Calculated properties

formula & symmetry & system & functional & remark & result & measured \\
\hline
namansilite (NaMnSi₂O₆) & - & - & PBE+U & - & magnetization M 0.40 μ_B/atom & - \\
ErCr6In6 & Cmmm & - & DFT (PBE) & - & ΔEf 0.21 eV per atom & - \\
Al₄Se₃S & No. 156 & - & PBE+D3(BJ) & - & minimum optical phonon frequency ω_min at the Γ point (imaginary modes negative) 23.12 1/cm & - \\
lithium arsenide & No. 225 & - & optB88-vdW & without LO-TO splitting & highest phonon wavenumber at q = 0 (without LO–TO splitting) 371 1/cm & - \\
BiSb₃Te₆ & No. 160 & - & PBE+D3(BJ) & - & lattice constant a 4.300 Å; unit-cell edge length c 59.94 Å; D_calc 6.954 g cm⁻³; mean nearest-neighbour (NN) spacing 3.049 Å; d_min(Sb–first shell) 3.009 Å; longest Sb–X distance (X = first-shell neighbor) 3.154 Å & - \\
Hf₂ZrTiS₈ & No. 111 & - & DFT-LDA & doubtful & harmonic mean of the directional hole effective masses 0.719 m_e & - \\
InBN₂ & No. 187 & - & vdW-DF-C09 & doubtful: it relaxed to a cell whose proportions differ from the given one's by over 8% & single-crystal elastic constant C11 -1143 GPa; single-crystal elastic constant C12 1706 GPa; single-crystal elastic constant C13 93.63 GPa; single-crystal elastic constant C33 65.75 GPa; single-crystal elastic constant C44 53.80 GPa & - \\
Cu₂TeSe & No. 187 & -3% isotropic strain within the (0001) plane & DFT (PBE) & - & density of states within about 0.2 eV of the Fermi energy 0.592 states/eV per atom; strain energy per atom 9.426 meV/atom; average in-plane stress (tensile positive) -2.252 GPa & - \\
BaSr₂Ti₃O₉ & No. 164 & +0.75% isotropic strain within the (0001) plane & DFT (PBEsol) & - & atomic volume 12.2 Å^3/atom & - \\
CaZn₅ & No. 191 & - & DFT (PBEsol) & - & D_calc 6.059 g cm⁻³; mean nearest-neighbour (NN) spacing 2.655 Å; lattice constant a 5.293 Å; unit-cell edge length c 4.145 Å; ⟨dNN⟩ (Ca site, 18-fold coordination) 3.260 Å & a = 5.42 Å (hP6) \\
copper(I) telluride & No. 44 & - & DFT (PBE) & - & ΔEf 0.14 eV per atom & Cu2Te (phase not stated): formation enthalpy -10 kcal/mol (298 K) \\
Sn₂O & No. 164 & - & r2SCAN meta-GGA & - & atomic volume 19.5 Å^3/atom & - \\
Pb₂HfNbO₆ & No. 123 & - & DFT (PBE) & - & atomic volume 14.1 Å^3/atom & - \\
TaO2 & - & sheet & DFT (PBEsol) & without LO-TO splitting & highest phonon wavenumber at q = 0 (without LO–TO splitting) 612 1/cm & - \\
CoNi2Cu & P2/m & -3.6% biaxial strain in the (010) plane & DFT (PBE) & - & magnetization M 0.66 μ_B/atom & - \\
In4PAs3 & R3m & - & GFN1-xTB (tight binding) & - & single-crystal elastic constant C44 13.19 GPa; polycrystalline Poisson's ratio ν (Hill average) 0.372; Vickers hardness predicted by an empirical model 2.370 GPa; aggregate compressional wave velocity VP 3.787 km s⁻¹; transverse acoustic velocity vT in polycrystalline form 1.711 km s⁻¹; elastic Debye temperature θD 189.9 K & - \\
WMo3N4 & P63mc & - & DFT (PBEsol) & doubtful: it includes the strain energy of another functional's geometry & ΔEf -0.58 eV per atom & - \\
scandium phosphate & No. 82 & +2.4% isotropic strain within the (001) plane & DFT (PBEsol) & - & theoretical band-gap energy 4.94 eV & unstrained ScPO4 (I41/amd): optical gap 7.5 eV (powder, exciton peak in VUV luminescence excitation spectrum) \\
GeBi₃SbTe₇ & No. 156 & - & rev-vdW-DF2 & - & ΔEf -0.19 eV per atom & - \\
Pd₃Ni₃GeSi₂ & No. 6 & - & r²SCAN+rVV10 & - & density of states within about 0.2 eV of the Fermi energy 0.233 states/eV per atom & - \\
rhombohedral cesium germanium bromide & No. 160 & - & r2SCAN meta-GGA & - & effective mass of electrons 0.23 m_e & - \\
GeBi₂Te₄ & - & 2D form, strained +1.5% along both in-plane axes & MS2 & doubtful & E_vac − E_VBM 4.83 eV & - \\
Ag₃In & No. 164 & -1.2% isotropic strain within the (0001) plane & DFT (PBEsol) & without LO-TO splitting & highest phonon wavenumber at q = 0 (without LO–TO splitting) 169 1/cm & - \\
La5AgPb3 & P63/mcm & +1.6% biaxial strain in the (10-10) plane & MACE-MPA-0 (machine-learned potential) & - & atomic volume 33.3 Å^3/atom & - \\
PbSi₃C₄ & No. 215 & - & HSE06 hybrid DFT & - & theoretical band-gap energy 2.83 eV & - \\
CdMnSe₂ & No. 164 & - & DFT (PBEsol) & not the ground state & magnetization M 1.23 μ_B/atom & - \\
KYGa2Sb2 & Pmm2 & - & SevenNet-l3i5 (machine-learned potential) & doubtful: it relaxed to a cell whose proportions differ from the given one's by over 8% & minimum optical phonon frequency ω_min at the Γ point (imaginary modes negative) -59.37 1/cm & - \\
GeSi4 & C2/m & - & DFT (PBEsol) & - & bulk modulus 89 GPa & - \\
SnGeN₂ & No. 160 & - & TPSS & - & theoretical band-gap energy 0.94 eV & - \\
HfMoN₂ & No. 187 & at the lattice parameters of HfZrN₂ & revPBE & doubtful & Fermi-surface average of vF 3.143 10⁵ m/s & - \\
SiSn & No. 186 & -1% uniaxial deformation along [11̄00] & DFT (PBEsol) & - & minimum optical phonon frequency ω_min at the Γ point (imaginary modes negative) 42.31 1/cm & - \\
TiV₂W₃N₆ & No. 44 & - & DFT (PBE) & - & atomic volume 9.7 Å^3/atom & - \\